Computed values

Calculations on 3C-SiC (F-43m) (P = 2 GPa) with r2SCAN yield a computed smallest direct gap of 5.072 eV. Experiment gives SiC (cubic, F-43m) at ambient pressure a smallest direct gap of 6.0 eV (300 K).

With PBE0, we obtain for CuAu-I GaAlAs2 a computed smallest direct gap of 2.599 eV.

Calculations on orthorhombic Mg5ZnO6 (Cmmm) (P = 2.5 GPa) with LDA yield a computed smallest direct gap of 3.964 eV.

With HSE06@PBE, we obtain for GaAl3B2N6 (P3m1) a computed smallest direct gap of 4.879 eV.

With PBE, we obtain for cubic CaSO4 (F-43m) (+1% [001] uniaxial strain, lateral dimensions fixed) a computed smallest direct gap of 5.021 eV.

With HSE06@PBE, we obtain for tetragonal Na2TaNbO6 (P4/mmm) (-1% isotropic strain within the (001) plane) a computed smallest direct gap of 3.877 eV.

Calculations on monoclinic YNbO4 (P2_1) with optB86b-vdW yield a computed smallest direct gap of 2.932 eV. Experiment gives YNbO4 (C2/c) a band gap of 4.4 eV (transmittance).

Calculations on Ba2YNbO6 (Fm-3m) (+5.4% shear strain between [110] and [001]) with HSE06@PBE yield a computed smallest direct gap of 4.704 eV. In experiments on unstrained Ba2YNbO6 (Fm-3m), the band gap is 3.8 eV (powder, diffuse reflectance).